| formula | symmetry | system | theory | volume per atom [Å³ per atom] | experiment |
|---|---|---|---|---|---|
| MgHg3S2Se2 | R3m | - | DFT (PBEsol) | 26 | - |
| Ti₃MoSi₄ | Pm, #6 | - | r2SCAN meta-GGA | 15 | - |
| MgZnSSe | R3m | -2% biaxial strain in the (10-10) plane | CHGNet 0.3.0+D3(BJ) (machine-learned potential) | 22 | - |
| Cu₆GeWSe₈ | F4̄3m, #216 | - | DFT (PBEsol) | 21 | - |
| ordered Cd₀.₂₅Hg₀.₂₅Zn₀.₅Te | Pm, #6 | +2.4% biaxial strain in the (001) plane | PET-OMat-S (machine-learned potential) | 34 | - |
| Tl₂Te | P3̄m1, #164 | +1.5% biaxial strain in the (0001) plane | MACE-MPA-0 (machine-learned potential) | 39 | unstrained Tl2Te (C2/c): volume 32.68 Å³/atom (293 K, diffraction) |
| Ba2ScTaO6 | P4/mmm | -0.5% uniaxial strain along [001] | DFT-LDA | 13 | - |
| C₄H₆N₄O₃S₂ | P1̄, #2 | - | r²SCAN+D3(BJ) | 10 | volume 10.81 Å³/atom (100 K, diffraction) |